r²SCAN+rVV10 predicts that the (010) surface of orthorhombic La3SbN2 (No. 59) has a surface energy of 0.90 J/m².
r2SCAN meta-GGA predicts that tetragonal Sr2IrO4 (No. 139) has a volume of 13.8 Å³ per atom. Experimentally, Sr2IrO4 (I41/acd) has a volume of 13.89 Å³/atom (diffraction).